VF₄ in Ima2, orthorhombic was studied in r2SCAN+U, where its largest local moment equals 0.76 μB, its magnetization equals 0.00 T and its lowest energy among non-FM spin configurations, referenced to FM equals -2 meV per magnetic atom.
Within PBE, U₄Pt₂C₃ in P4/mmm, tetragonal is found to have a volume per atom of 16.8 Å3/atom.
CaGa2O4 in Fd-3m was studied in r2SCAN+rVV10, where its bulk modulus K equals 169 GPa.
Lu3Pt5Al6 in Immm (temperature: 1600) was studied in PET-MAD, where its average coefficient of linear thermal expansion between 300 K and 1600 K from MD simulations using a universal machine-learning potential equals 14.4 ppm/K and its largest minus smallest linear CTE along the crystallographic axes (300 to 1600 K, molecular dynamics with a foundation potential) equals 16.2 ppm/K.
Cs₄Pb₉ in I4mm, tetragonal was studied in r2SCAN, where its volume per atom equals 47.7 Å3/atom.
MoNi₉ in P-1, triclinic was studied in PBE, where its formation energy from the elements equals -0.01 eV/atom.
Within r2SCAN, ZnTiF₆ in R-3, rhombohedral is found to have a hydrolysis reaction energy ΔE for HF generation of 0.56 eV per H₂O.
Within G0W0 with the Bethe-Salpeter equation (from r2SCAN), Ba(NH₂)₂ in C2/m, monoclinic is found to have a calculated Eg^opt (G0W0+BSE) of 4.08 eV, a lowest G₀W₀-BSE excitation energy at Q = 0 of 4.08 eV and a calculated exciton binding energy included in the optical gap of 0.68 eV.
Within r2SCAN, CdZnNI in Pnma, orthorhombic is found to have a calculated band gap of 1.83 eV.
Within an optimally tuned hybrid (PBE-based), K₂TiO₃ in Cmcm, orthorhombic is found to have a calculated difference between the minimum direct gap and the fundamental gap with the optimally tuned hybrid functional of 0.00 eV, a tuned fraction of short-range exact exchange of 24.4 % and a spread Ω of the Wannier function used in the optimal tuning of 1.15 Å².
NaPo in P6₃/mmc, hexagonal was studied in r2SCAN+rVV10, where its magnetization M equals 0.00 Bohr magnetons per atom.
Within r2SCAN, CeRu₂B₂ in Fddd, orthorhombic is found to have a D_calc of 8.23 g/cm3, an energy above the convex hull of competing phases of -27 meV/atom, a cohesive energy of 6.39 eV/atom and a D(EF) of 0.80 per eV per atom.
Within HSE06, CaZrO₃ in R-3c, rhombohedral is found to have a calculated band gap of 5.56 eV.
Na₃MoO₄ in Pmn2₁, orthorhombic was studied in r2SCAN+U, where its volume per atom equals 15.5 Å3/atom.
Within r2SCAN, Cu₂FeGeS₄ in P-4m2, tetragonal is found to have a volume per atom of 18.9 Å3/atom. As measured, Cu2FeGeS4 (I-42m) has a volume of 18.63 Å³/atom (diffraction).
3R beta-In₂Se₃ was studied in r2SCAN+rVV10, where its formation energy from the elements equals -0.66 eV/atom. Measurements on In2Se3 (hexagonal) find a formation enthalpy of -343 kJ/mol.